Simulation summary

When HgHf$_2$ in #139 is calculated with r²SCAN+rVV10, the density is 14.57 g/cm³, the energy above competing phases is -36 meV/atom, the cohesive energy is 4.93 eV/atom and the states at Fermi level is 0.69 per eV per atom.
When SnZnSbAs(11$\bar{1}$) in #9 is calculated with r²SCAN+rVV10, the surface energy is 0.73 J/m².
We ran r2SCAN on In$_2$Mg$_4$N in #141 and found that its energy of formation is -0.40 eV per atom.
We ran r2SCAN on Al$_6$Ga$_2$Fe in #189 and found that its volume is 15.4 Å³ per atom.
When RuTm in #221 is calculated with r2SCAN, the shear modulus is 54 GPa and the Young's modulus is 143 GPa.
When IrLa$_4$O$_7$(100) in #12 is calculated with r2SCAN, the work function is 1.36 eV.
When perovskite VYO$_3$ in #62 (gap: own, wavelength: 1280, thickness: 30) is calculated with r²SCAN with independent particles and r²SCAN's gap, the spread of the onset of absorption between polarisations is 0.28 eV, the absorption coefficient at 1280 nm is 19.29 per μm, the limiting solar efficiency of a film 30 nm thick is 0.5 % and the electronic permittivity by independent particles is 8.62.
We ran AMSET without the carriers' screening of phonons (r²SCAN's bands fitted to HSE06's, with spin-orbit coupling) on Al$_2$Cu$_2$Se$_3$S in #5 and found that its share of polar phonons in the pure crystal's scattering of holes at 600 K is 98 %, its ratio of the best axis's peak power factor with holes at 600 K by AMSET to the worst axis's at that doping is 1.2, its peak power factor with holes at 600 K by AMSET along the best axis is 15.2 μW/(cm K²), its conductivity with 10¹⁹ holes per cm³ at 600 K by AMSET is 16 S/cm and its mobility with 10¹⁹ holes per cm³ at 600 K by AMSET is 10 cm²/(V s).
We ran r2SCAN on Ag$_2$Sr$_5$O$_8$ in #139 and found that its net moment is 0.00 μB per atom.
We ran HSE06 on LaLuP$_2$O$_8$ in #119 and found that its calculated least direct gap is 7.56 eV, its calculated band gap with spin-orbit coupling is 7.56 eV, its density is 5.49 g/cm³ and its energy above competing phases is 51 meV/atom.
We ran r²SCAN+rVV10 on SnCaBa in #62 and found that its lattice thermal conductivity along a at 300 K by the Boltzmann equation in r2SCAN is 1.63 W/(m K), its lattice thermal conductivity along b at 300 K by the Boltzmann equation in r2SCAN is 1.98 W/(m K), its lattice thermal conductivity along c at 300 K by the Boltzmann equation in r2SCAN is 1.66 W/(m K), its free path beyond which half of the heat is carried at 300 K by the Boltzmann equation in r2SCAN is 27.5 nm, its mean lattice thermal conductivity with one isotope of each element at 300 K by the Boltzmann equation in r2SCAN is 1.78 W/(m K) and its share of the heat-carrying phonons' scattering that is by four-phonon collisions at 300 K by the Boltzmann equation in r2SCAN is 10.2 %.
When ZnHgMg$_2$Se$_4$ in #121 is calculated with r²SCAN+rVV10, the energy of formation is -0.98 eV per atom.
We ran r2SCAN on Ag$_2$SiS$_3$ in #14 and found that its energy of formation is -0.47 eV per atom.
We ran r2SCAN on Mg2CdZnS4 in I-42m and found that its density is 3.28 g/cm³, its energy above competing phases is 22 meV/atom and its cohesive energy is 3.49 eV/atom.
We ran HSE06, of the electrons alone, at long wavelengths on baddeleyite-type TaON and found that its birefringence is 0.245 and its refractive index is 2.672.
We ran r2SCAN on the (10-10) surface of Sn3SiO8 in P3221 and found that its surface energy is 0.80 J/m².
We ran r2SCAN on Ti$_4$CoS$_8$ in #12 (remark: the magnetic order is undecided) and found that its largest atomic moment is 1.83 μB, its magnetisation is 0.07 T, its size of the spin polarisation at Fermi level is 30 % and its lead of parallel spins over the best other order is 7 meV per magnetic atom.
When Gd3GaO6 in Cmc21 is calculated with r²SCAN, quasi-harmonic to first order, the mean linear thermal expansion at 300 K by r2SCAN is 8.6 10⁻⁶/K, the mean linear thermal expansion from 300 to 1000 K by r2SCAN is 9.7 10⁻⁶/K, the mean Grüneisen parameter at 300 K by r2SCAN is 1.51 and the thermal pressure coefficient at 300 K by r2SCAN is 3.63 MPa/K. Measurements on it find a linear thermal expansion coefficient of 9.76 10⁻⁶/K (polycrystal, 298 to 1273 K, high-temperature X-ray diffraction).
We ran r2SCAN on Ca2ZnN2 in I4/mmm and found that its lattice thermal conductivity along a at 300 K by the Boltzmann equation in r2SCAN is 10.64 W/(m K), its lattice thermal conductivity along b at 300 K by the Boltzmann equation in r2SCAN is 10.64 W/(m K), its lattice thermal conductivity along c at 300 K by the Boltzmann equation in r2SCAN is 14.91 W/(m K), its free path beyond which half of the heat is carried at 300 K by the Boltzmann equation in r2SCAN is 28.7 nm, its mean lattice thermal conductivity with one isotope of each element at 300 K by the Boltzmann equation in r2SCAN is 12.92 W/(m K) and its share of the heat-carrying phonons' scattering that is by four-phonon collisions at 300 K by the Boltzmann equation in r2SCAN is 6.1 %.
We ran r2SCAN on ZnSr in #63 and found that its volume is 31.3 Å³ per atom.
When Zr$_2$Sb$_3$ in #148 is calculated with r2SCAN, the energy of formation is -0.48 eV per atom.
When In$_4$NiMg in #63 is calculated with r²SCAN+rVV10, the redness a* less yellowness b* is -1.7.
We ran G0W0 from r²SCAN on A15 SnMo$_3$ and found that its lifetime of electrons at 2 eV by G0W0 is 7.2 fs, its inelastic mean free path of electrons at 2 eV by G0W0 is 2.3 nm, its inelastic mean free path of electrons at 5 eV by G0W0 is 0.88 nm, its lifetime of holes at 2 eV by G0W0 is 11.3 fs and its inelastic mean free path of holes at 2 eV by G0W0 is 3.0 nm.
We ran vdW-DF-cx on Zr$_2$GeAs$_3$ in #115 and found that its density is 7.13 g/cm³, its energy above competing phases is 1 meV/atom and its states at Fermi level is 0.33 per eV per atom.
When InZnPS in #160 (temperature: 300, mass of: S, mass: 14.0) is calculated with Boltzmann equation in r²SCAN, with S's mass set to 14, the mean lattice thermal conductivity at 300 K by the Boltzmann equation in r2SCAN, with one element's mass changed is 16.01 W/(m K), the lattice thermal conductivity in its best direction at 300 K by the Boltzmann equation in r2SCAN, with one element's mass changed is 17.45 W/(m K), the lattice thermal conductivity in its worst direction at 300 K by the Boltzmann equation in r2SCAN, with one element's mass changed is 15.29 W/(m K), the ratio of the best direction's lattice thermal conductivity to the worst's at 300 K by the Boltzmann equation in r2SCAN, with one element's mass changed is 1.14, the mean lattice thermal conductivity with one isotope of each element at 300 K by the Boltzmann equation in r2SCAN, with one element's mass changed is 16.38 W/(m K) and the mean width of the phonons, as a share of their frequency, at 300 K by the Boltzmann equation in r2SCAN, with one element's mass changed is 1.30 %.
We ran r²SCAN+rVV10 on GdCa$_2$O$_3$ in #164 and found that its density is 5.71 g/cm³, its energy above competing phases is 58 meV/atom, its cohesive energy is 6.05 eV/atom and its states at Fermi level is 0.17 per eV per atom.
When W$_5$Ta in #65 is calculated with r2SCAN, the energy of formation is -0.07 eV per atom.
We ran r²SCAN+U on Mg4W2O9 in C2/c and found that its volume is 10.7 Å³ per atom.
We ran derived from AMSET without the carriers' screening of phonons (r²SCAN's bands fitted to HSE06's, with spin-orbit coupling), and from the phonons' Boltzmann equation (r²SCAN+rVV10) on sulvanite Cu3NbSe4 in P-43m and found that its peak figure of merit with holes at 600 K for the lattice scaled from 300 K is 0.526.
When Ni$_7$Sr$_9$O$_{21}$ in #167 is calculated with r²SCAN+U, the share of the positive part of the expansion at 300 K that modes with a negative Grüneisen parameter cancel, by r2SCAN+U is 4 %, the mean linear thermal expansion at 300 K in the full quasi-harmonic approximation by r2SCAN+U is 9.7 10⁻⁶/K and the product of Young's modulus and the square of r2SCAN+U's mean linear expansion at 300 K is 13.5 J/(m³ K²).
When HfCa$_4$N$_4$ in #2 is calculated with HSE06, the energy of formation is -1.16 eV per atom.
We ran PBEsol+DMFT at 600 K with no U on the anions on Ti$_4$Fe$_2$MgCaO$_{12}$ in #71 (double counting: following, bands: pbesol, kelvin: 600, wavelength: 633) and found that its gap of the paramagnet in DMFT's optics is 0.6 eV, its reflectance at 633 nm by DMFT is 22 %, its absorption coefficient at 633 nm by DMFT is 8.0 per μm, its photon energy at which an insulator's absorption reaches 5 per μm by DMFT is 1.4 eV and its solar absorptance of an insulator's 200 nm film by DMFT is 64 %.